Computed values

formula	space group	system	expt.	method	result
TlSc4Se3	P63/mmc	(10-11) surface	-	r2SCAN+rVV10	surface energy per unit area 1.0 J/m2
CeHf$_2$N$_4$ (001) surface	Pnma	-	-	r2SCAN+rVV10	surface energy per unit area 1.5 J/m2
SrAlSiN$_3$ (010) surface	Cc	-	-	r²SCAN	IP 3.2 eV
AlMoO$_4$	Cmmm	neutral molybdenum vacancy (V$_\text{Mo}$)	-	r2SCAN+U	change in net spin moment caused by a single vacancy 2 μB
K$_3$NaH$_4$	Pm$\bar{3}$m	-	-	r²SCAN	compression modulus 16 GPa
La$_3$PtSn	Pnma	neutral tin vacancy (V$_\text{Sn}$)	-	r2SCAN+rVV10	change in net spin moment caused by a single vacancy 0.00 μB
LiGaSe2	I-42d	-	band gap = 3.4 eV (powder, optical band gap), band gap = 3.3 eV (powder, diffuse reflectance)	HSE	computed smallest valence-to-conduction band separation at the same k-point 3.17 eV; computed band gap including spin-orbit coupling 3.07 eV
CsN$_3$O$_4$ (011) surface	Pca2$_1$	-	-	r²SCAN	surface energy per unit area 0.2 J/m2
UHf4N5	R-3m	-	-	r²SCAN	mean atomic volume 12 Å3/atom
double perovskite Ba2MnMoO6	Fm-3m	ion: O, by: vacancy, directions: 3	-	a learned potential (on structures that it relaxed and DFT didn't)	3D percolation barrier for oxygen vacancy hopping, computed with a machine-learning force field (MLFF) 1.33 eV
LaNiIr	Imma	-	-	r²SCAN	mean atomic volume 18 Å3/atom
Zn$_{16}$Ti$_7$SiO$_{32}$	C2	-	-	r2SCANh	mean atomic volume 11 Å3/atom
BaSrO2	R-3m	-	-	r²SCAN	volumetric mass density 5.57 g/cm^3; E$_{hull}$ (compound itself excluded from the hull) 23 meV atom⁻¹; cohesive energy (E$_{coh}$) 5.22 eV per atom
CaPd2Cu	I4/mmm	(114) surface	-	r²SCAN	work function Φ 3.2 eV
Zr$_5$NiSb$_3$	P6$_3$/mcm	-	-	r²SCAN	mean atomic volume 21 Å3/atom
Sr$_9$Sn$_3$O$_2$	P$\bar{3}$m1	-	-	HSE06 with spin-orbit coupling	offset of the lowest direct bandgap above the fundamental bandgap (HSE06 hybrid functional with spin–orbit interaction) 0.00 eV; HSE06 energy gap without minus with spin-orbit interaction 0.12 eV